Calculated properties

crystal & space group & case & functional & remark & result & experiment \\
\hline
Zr$_2$TlO & P$\bar{3}$m1 & - & DFT-r2SCAN & - & net spin moment 0.00 Bohr magnetons per atom & - \\
Cs$_2$LiScCl$_6$ & Fm$\bar{3}$m & - & r2SCAN+rVV10 & - & volume 26.3 Å3/atom & Cs2LiScCl6 (R-3m): volume = 27.66 Å³/atom (diffraction) \\
Au$_2$NiAl & P4mm & - & DFT-r2SCAN & - & modulus of rigidity 33 GPa; modulus of elasticity 94 GPa & - \\
Cs$_2$KCu$_{44}$Ag$_6$ & P3 & - & DFT-r2SCAN & - & elongation ratio of the Wulff shape 1; equilibrium morphology flatness 10.99; surface area fraction of the dominant form on the equilibrium crystal shape 85 % & - \\
Na$_2$Fe$_3$O$_6$ & C2/m & - & r2SCAN+U+rVV10 & - & bulk modulus 99 GPa & - \\
Sm$_3$TaO$_7$ & Cmcm & - & PBE0 & 4f levels left out & theoretical bandgap energy 5.80 eV & - \\
Zr4SnB2N2 & P-6m2 & (0001) surface & DFT-r2SCAN & - & surface energy γ 1.66 J/m^2 & - \\
CsZr2N3 & I4/mmm & - & HSEsol & - & theoretical bandgap energy 1.80 eV & - \\
SrLaAlTiO$_6$ & R3 & (01$\bar{1}$5) surface plane & DFT-r2SCAN & - & surface energy γ 1.32 J/m^2 & - \\
calcium thorium phosphate & Pc & - & DFT-HSE06 & - & theoretical lowest direct bandgap 6.75 eV & - \\
Li$_4$Ca$_3$Ge$_2$N$_6$ & C2/m & - & r2SCAN+rVV10 & - & ΔH$_f$ -0.88 eV atom⁻¹ & - \\
Zr4O4Se3S & R3 & - & DFT-r2SCAN & - & ΔH$_f$ -2.67 eV atom⁻¹ & - \\
NaSr6Nb16O32 & Pmm2 & - & DFT-r2SCAN & - & net spin moment 0.00 Bohr magnetons per atom & - \\
Na$_8$Al$_6$Si$_6$O$_{25}$ & P23 & - & DFT-r2SCAN & - & bulk modulus 39 GPa & - \\
Cu$_2$GaAlTe$_4$ & Pmn2$_1$ & (010) surface plane & r2SCAN+rVV10 & - & valence band maximum below the vacuum level 4.68 eV & - \\
LiMg$_2$Zn$_3$Be$_3$ScSe$_{10}$ & Pm & - & DFT-r2SCAN & - & modulus of rigidity 24 GPa; modulus of elasticity 62 GPa & - \\
Sr$_3$La$_4$O$_3$ & I4/mmm & - & r2SCAN+rVV10 & the magnetic order is undecided & largest atomic magnetic moment 0.13 μB; spontaneous magnetization 0.04 T; absolute DOS spin polarization at E$_F$ 16 % & - \\
Ni3P & I-4 & - & DFT-r2SCAN & - & density 8.09 g/cm^3; energy relative to the most stable decomposition products -16 meV atom⁻¹; cohesion energy 4.76 eV atom⁻¹; Fermi-level density of states 0.54 per eV per atom & density = 7.66 g/cm³ (X-ray) \\
1T-palladium ditelluride & - & - & DFT-r2SCAN & - & ΔH$_f$ -0.33 eV atom⁻¹ & formation enthalpy = -75.75 kJ/mol (298.15 K, solution calorimetry) \\
Fe3Al2Si3 & P-1 & (010) surface & RPBE & on (010), next to Al and Fe & RPBE energy barrier for N$_2$ dissociation from the molecularly adsorbed state 2.09 eV; activation barrier E$_a$ for dissociating gaseous N$_2$ on the surface, calculated with the RPBE functional 1.48 eV; transition-state energy E$_{TS}$ for dissociative adsorption of N$_2$ with the RPBE functional 1.48 eV & - \\
Ca$_2$OsO$_6$ & P4$_2$/mnm & interstitial helium & DFT-r2SCAN & - & binding energy of a single interstitial He atom -0.28 eV; ΔV$_{rel}$(He_i) -46.5 Å³; change in total cell magnetisation on addition of one helium atom 0.00 μB & - \\
B20 PtGa & - & - & DFT-PBEsol & - & bulk modulus 194 GPa & - \\
Sr$_{15}$LaTi$_7$IrO$_{32}$ & Pm & - & r2SCANh & - & volume 13.5 Å3/atom & - \\
HgZnSn$_2$P$_4$ & I$\bar{4}$ & - & DFT-HSE06 & - & volume 24.0 Å3/atom & - \\